Simulation summary

formula; space group; system; functional; remark; highest optical phonon frequency at Γ [cm-1]; experiment
Y2ZnIn; No. 123; -; HSE06; without LO-TO splitting; 156; -
BiAsSe; C2/m; at 1.5 GPa; rVV10; without LO-TO splitting; 202; -
RuPtO4; No. 65; -; WC; without LO-TO splitting; 738; -
HfTiAg; No. 129; -; PBEsol; without LO-TO splitting; 281; -
Pb2CdSnSe4; R3m; +0.8% uniaxial strain along [0001]; r²SCAN; without LO-TO splitting; 160; -
Cs3TlF4; No. 160; under biaxial strain of +1% in the (0001) plane; PBEsol; without LO-TO splitting; 207; -
CrIr3; No. 221; +1.5% biaxial strain parallel to (110), zero out-of-plane strain; r²SCAN; without LO-TO splitting; 194; -
tungsten pentafluoride; No. 15; under biaxial strain of -1.2% in the (001) plane; rVV10; without LO-TO splitting; 689; unstrained WF5 (C2/m): highest zone-centre phonon 751 cm⁻¹ (powder, 295 K, ATR infrared spectroscopy)
Sc2GaAl3N6; No. 156; -; PBEsol; without LO-TO splitting; 765; -
Pt3SeS3Te2; No. 156; under biaxial strain of -1.2% in the (0001) plane; rVV10; without LO-TO splitting; 291; -
LiCu3; No. 221; -; HSE06; without LO-TO splitting; 394; -
ordered PbS0.25Se0.5Te0.25; No. 160; +3% biaxial strain parallel to (11-20), zero out-of-plane strain; PET-OMat-S (machine-learned potential); without LO-TO splitting; 190; -
Ga4AlN2As3; No. 160; -; PET-MAD-S 1.6 (machine-learned potential); without LO-TO splitting; 704; -
chalcopyrite copper indium sulfide; -; under biaxial strain of +3% in the (001) plane; SOGGA; without LO-TO splitting; 310; unstrained CuInS2 (I-42d): highest zone-centre phonon 328 cm⁻¹ (infrared spectroscopy)
SrCa2Ga4; No. 71; under biaxial strain of +3.6% in the (001) plane; HSEsol; "doubtful: differences from other cells or methods may come from unequal k-meshes, smearings or other settings; without LO-TO splitting"; 201; -
Rb4AuHCl2; No. 10; -; MACE-MPA-0 (machine-learned potential); without LO-TO splitting; 462; -
Ca2AuCuP2; No. 187; +1% biaxial strain parallel to (10-10), zero out-of-plane strain; SevenNet-0 (machine-learned potential); without LO-TO splitting; 298; -
ordered InP0.125As0.625Sb0.25; No. 160; -; PET-OMAD-S+D3(BJ) (machine-learned potential); without LO-TO splitting; 316; -
WAlO4; No. 65; -; PBEsol; without LO-TO splitting; 868; -
Ga2Al2BN5; No. 44; -; PBEsol; without LO-TO splitting; 945; -
MgY3O; No. 221; -; PET-OMAD-S (machine-learned potential); without LO-TO splitting; 395; -
HfPdCuIn; No. 216; under biaxial strain of +1.5% in the (110) plane; PBEsol; without LO-TO splitting; 166; -
NbAg4; No. 87; under biaxial strain of -3% in the (001) plane; r²SCAN; without LO-TO splitting; 194; -
ordered LuIn0.5Ga0.5N2; No. 38; -; LDA; without LO-TO splitting; 623; -